DFT results

formula & space group & experiment & theory & remark & formation energy per atom [eV/atom] \\
\hline
technetium mononitride (TcN) & P6$_3$/mmc & - & DFT (r2SCAN) & - & -0.03 \\
Ni$_2$Cu$_2$In$_3$Sn & Pmm2 & - & DFT (PBEsol) & doubtful: it includes the strain energy of another functional's geometry & -0.04 \\
Ge2Ga2O5 & P-3m1 & - & DFT (LDA) & doubtful: it includes the strain energy of another functional's geometry & -1.36 \\
Zr3VC4 & Pm-3m & - & DFT (PBEsol) & doubtful & -0.69 \\
Pb$_2$BiNbO$_6$ & Pmm2 & - & DFT (LDA) & - & -1.93 \\
PbCaW$_2$S$_6$ & P4/mmm & - & DFT (LDA) & doubtful: it includes the strain energy of another functional's geometry & -0.63 \\
PbZnTe$_2$ & R-3m & - & DFT (LDA) & - & -0.24 \\
Cs$_4$ZnHgCl$_8$ & Pm & - & vdW-DF-cx & - & -1.92 \\
BaSrV$_2$O$_6$ & P-6m2 & - & DFT (PBE) & doubtful: it includes the strain energy of another functional's geometry & -2.82 \\
TaWS2Se2 & P-6m2 & - & DFT (PBEsol) & doubtful: it includes the strain energy of another functional's geometry & -0.84 \\
AgNi3In2 & P-6m2 & - & DFT (PBE) & - & -0.02 \\
LiFe$_2$P$_2$O$_8$ & Cm & - & PBE+U & - & -2.40 \\
ErFeO3 & Pnma & formation enthalpy -1397 kJ/mol, or -2.896 eV/atom (compiled experimental thermochemistry) & PBE+U & - & -2.91 \\
PIN (Pb$_2$InNbO$_6$) & Pmm2 & - & rev-vdW-DF2 & - & -1.97 \\
BaHg & Pm-3m & - & PBE+D3 & - & -0.50 \\
Ge$_3$Bi$_2$Se$_3$Te$_3$ & C2/m & - & DFT (PBE) & - & -0.11 \\
Mo$_2$Nb$_2$S$_7$Se & P3m1 & - & DFT (PBE) & doubtful: it includes the strain energy of another functional's geometry & -0.92 \\
tantalum(V) oxide (Ta$_2$O$_5$) & Pmm2 & Ta2O5 (β): formation enthalpy -489 kcal/mol, or -3.029 eV/atom (powder, 298.15 K, combustion bomb calorimetry) & revPBE & doubtful: it includes the strain energy of another functional's geometry & -2.61 \\
Na3Ta2NbO9 & P-3m1 & - & SevenNet-l3i5 (machine-learned potential) & - & -2.55 \\
TaTiSi$_2$ & Cmmm & - & DFT (PBEsol) & doubtful: it includes the strain energy of another functional's geometry & -0.46 \\
Sn$_2$HfTiO$_6$ & P4/mmm & - & DFT (PBEsol) & - & -2.41 \\
Li2VSe2 & I222 & - & DFT (PBE) & doubtful: it includes the strain energy of another functional's geometry & -0.83 \\
ZrTaGe2 & Immm & - & DFT (r2SCAN) & doubtful: it includes the strain energy of another functional's geometry & -0.35 \\
CoNiCuAl & I-4m2 & - & DFT (PBEsol) & - & -0.21 \\
GeSnBr$_2$I$_2$ & R3m & - & rev-vdW-DF2 & - & -0.81 \\
luzonite-type In$_3$GaAs$_4$ & P-43m & - & MACE-MPA-0 (machine-learned potential) & - & -0.26 \\
HfTi7Si8 & Pm & - & DFT (PBE) & - & -0.77 \\
Al$_4$As$_3$P & P-43m & - & DFT (PBEsol) & - & -0.46 \\
Hf$_3$Ti$_3$AuAl$_2$ & Amm2 & - & DFT (PBE) & - & -0.26 \\
Cd$_4$HgSe$_5$ & I-4m2 & - & PBEsol+D3(BJ) & - & -0.42 \\
KNbCl6 & F-43m & - & revPBE & doubtful: it includes the strain energy of another functional's geometry & -1.43 \\
In$_2$GaAlSe$_6$ & R3 & - & DFT (PBEsol) & - & -0.53 \\